## AuLiRb2H6 (I4/mmm, no. 139)
PET-MAD-S 1.6 (machine-learned potential) results
volume: 15.8 Å³ per atom

## PbCa2Cl6 (P-31m, no. 162), ε_biax = -0.75% in the (0001) plane
rev-vdW-DF2 results
calculated smallest direct gap: 3.974 eV

## Cd2PbSeTe2 (P3m1, no. 156), pressurized to 0.5 GPa
SCAN+rVV10 results
remark: doubtful
mean electron effective mass: 0.20 electron masses

## MnCdSSe (Pmm2, no. 25), fixed CdZnSSe cell
HSE06 hybrid DFT results
net magnetic moment: 1.25 μB per atom

## AlMnSi (Pnma, no. 62)
PBEsol+DMFT results
largest lasting moment of a d shell in the paramagnet: 0.081 μB
largest instantaneous moment of a d shell: 1.724 μB

## tetragonal rutile vanadium(IV) oxide, +−+− spin arrangement
GGA-PBEsol results
energy relative to the parallel start: 60.21 meV per V atom
density of states within about 0.4 eV of the Fermi level: 0.835 states/eV per atom

## Pt2Si3 (P-4c2, no. 116), fixed Co2Si3 cell
r2SCAN meta-GGA results
mean distance to the nearest neighbour: 2.251 Å
mean distance from the Pt site to its first shell of neighbours: 2.356 Å

## Hg3SeTe2 (I-4m2, no. 119)
MS2 results
volume: 32.6 Å³ per atom

## CaBa3S4 (P4/mmm, no. 123)
PET-OMat-S (machine-learned potential) results
formation energy: -2.04 eV per atom

## Heusler Fe2MnSi, +3% biaxial strain in (001), no Poisson relaxation
r2SCAN meta-GGA results
remark: doubtful: the run may have ended in a false, metastable or unconverged electronic or spin state
density of states within about 0.2 eV of the Fermi level: 1.009 states/eV per atom
mean Fermi velocity: 2.540 10⁵ m/s
spin polarisation near the Fermi level: -26.49 %
largest spin moment on one atom: 2.314 μB
mean in-plane stress, positive in tension: 3.728 GPa

## AlB2-type manganese diboride (P6/mmm, no. 191), sheared by +3.38% between the [1-100] and [0001] axes
SCAN results
density of states within about 0.4 eV of the Fermi level: 0.147 states/eV per atom
largest spin moment on one atom: 3.050 μB
lab value: unstrained MnB2 (P6/mmm): ordered moment 2.6 μB (powder, for Mn, neutron diffraction)

## Rh5Ni (P-3m1)
PBEsol+DMFT results
largest lasting moment of a d shell in the paramagnet: 0.285 μB
largest instantaneous moment of a d shell: 1.315 μB
mass enhancement of the quasiparticles: 1.405

## Mn2BaSi2 (I4/mmm, no. 139)
MACE-MPA-0 (machine-learned potential) results
remark: doubtful: it relaxed to a cell whose proportions differ from the given one's by over 8%
bulk modulus: 58 GPa

## Al3CuAg2Mo2 (P4mm, no. 99)
r2SCAN meta-GGA results
elastic constant C33: 217.2 GPa
elastic constant C44: 67.22 GPa
Poisson's ratio (Hill average): 0.321

## ZnMg5S4Te2 (P3m1, no. 156)
GGA-PBEsol results
mean electron effective mass: 0.23 electron masses

## Mn2CaCs2Te4 (C2/m, no. 12), ε_biax = +1.6% in the (010) plane
PBEsol+DMFT results
largest lasting moment of a d shell in the paramagnet: 4.797 μB
largest instantaneous moment of a d shell: 4.819 μB